Calculated properties

NbCdBr4 (space group C2/m)
functional: LAK
remark: doubtful: it includes the strain energy of another functional's geometry
enthalpy of formation: -0.95 eV/atom

Ni2Ag2Zn (space group I4/mmm)
functional: PET-OMat-S (machine-learned potential)
enthalpy of formation: 0.00 eV/atom

Al2B4As3P3 (space group Cm)
functional: MS-PBEl
remark: doubtful: it includes the strain energy of another functional's geometry
enthalpy of formation: -0.15 eV/atom

V2Ru2PtAu3 (space group Fmmm)
functional: PBEsol
enthalpy of formation: -0.01 eV/atom

LaAgOSe (space group P4/nmm)
functional: MACE-MPA-0 (machine-learned potential)
enthalpy of formation: -2.09 eV/atom

MgCd2ZnO4 (space group Pm)
functional: HSE06
enthalpy of formation: -1.56 eV/atom

CsRb2LaI6 (space group R3)
functional: r²SCAN
enthalpy of formation: -1.90 eV/atom

V6MoW3 (space group Amm2)
functional: optB88-vdW
remark: doubtful: it includes the strain energy of another functional's geometry
enthalpy of formation: -0.08 eV/atom

Sn2S3Se (space group P-1)
functional: rVV10
enthalpy of formation: -0.44 eV/atom

NbPtCu4 (space group F-43m)
functional: LDA
enthalpy of formation: -0.18 eV/atom

CdCrF6 (space group R-3)
functional: r²SCAN
enthalpy of formation: -2.66 eV/atom

Sc2O3 (space group P6_3/mmc)
functional: r2SCAN+D3(BJ)
enthalpy of formation: -3.78 eV/atom
measured: Sc2O3 (cubic, Ia-3): formation enthalpy -3.957 eV/atom

AuPSe4 (space group P-1)
functional: LDA
enthalpy of formation: 0.00 eV/atom

LiAlO2 (space group R-3m)
functional: r2SCAN+D3(BJ)
remark: doubtful: it includes the strain energy of another functional's geometry
enthalpy of formation: -2.82 eV/atom
measured: LiAlO2 (P41212): formation enthalpy -1188 kJ/mol (298.15 K, isoperibol solution calorimetry)

ZrNbAs (space group I4/mmm)
functional: r²SCAN
enthalpy of formation: -0.96 eV/atom

Sc2NiP (space group Amm2)
functional: RPA@r2SCAN
enthalpy of formation: -1.08 eV/atom